First-principles data

Ga5P2As3(11-20) surface in R3m, rhombohedral, slab thickness = 7.9 Å by PBE+D3(BJ) -> ionisation energy 5.08 eV
quartz (silicon(IV) oxide) in P3_121, trigonal, (0001) surface plane, slab thickness = 7.3 Å by HSE06@PBE -> ionisation energy 9.85 eV; vs experiment: SiO2 (amorphous): ionisation energy 9.4 eV
α-tin(II) oxide, 2D form, 1 layer thick by r²SCAN+D3(BJ) -> ionisation energy 5.70 eV; vs experiment: SnO (P4/nmm): ionisation energy 4.65 eV (film, p-type, measured in air, photoelectron spectroscopy in air)
β-trisilicon tetranitride(0001) surface in P6_3/m, hexagonal, slab thickness = 5.9 Å by PBE -> ionisation energy 6.14 eV
SnSi5(100) surface in I-4m2, tetragonal, hydrogen-terminated film, 5.9 Å thick by HSE06@PBE -> ionisation energy 4.92 eV
beta-plumbous oxide, 2D form, 1 layer thick by PBE+D3(BJ) -> ionisation energy 4.77 eV
tin(IV) oxide, (001)-oriented slab, about 8 Å thick, with hafnium in place of the outermost tin by RPBE -> ionisation energy 4.87 eV
sodium bismuth disulfide(11-20) surface in R-3m, rhombohedral, slab thickness = 4.0 Å by PBE+D3(BJ) -> ionisation energy 4.86 eV
Sn6TeSSe10, 2D form by PBEsol+D3(BJ) (remark: doubtful) -> ionisation energy 5.90 eV
InGaAlAs3 in Cm, (010) surface, 8.3 Å film by PBE -> ionisation energy 5.08 eV
magnesium germanium nitride(11-20) surface in P3m1, trigonal, slab thickness = 4.9 Å by PBE -> ionisation energy 5.23 eV
MgZnTe2(11-20) surface in R3m, rhombohedral, slab thickness = 4.4 Å by PBEsol+D3 -> ionisation energy 5.65 eV
WMoSe4 in Pmmn, orthorhombic, 2D form, 1 layer thick by optB88-vdW -> ionisation energy 5.42 eV
AlBN2(010) surface in Pmc2_1, orthorhombic, slab thickness = 5.0 Å by PBEsol -> ionisation energy 5.23 eV
Ge2SSe in Pmc2_1, orthorhombic, 2D form, 1 layer thick by HSE06@PBE -> ionisation energy 4.90 eV; vs experiment: Ge2SSe (alloy, Pnma): ionisation energy 5.6 eV (XPS)
Ga3P3H2 in R3m, rhombohedral, 2D form, thickness of 2 layers by LDA (remark: doubtful) -> ionisation energy 2.83 eV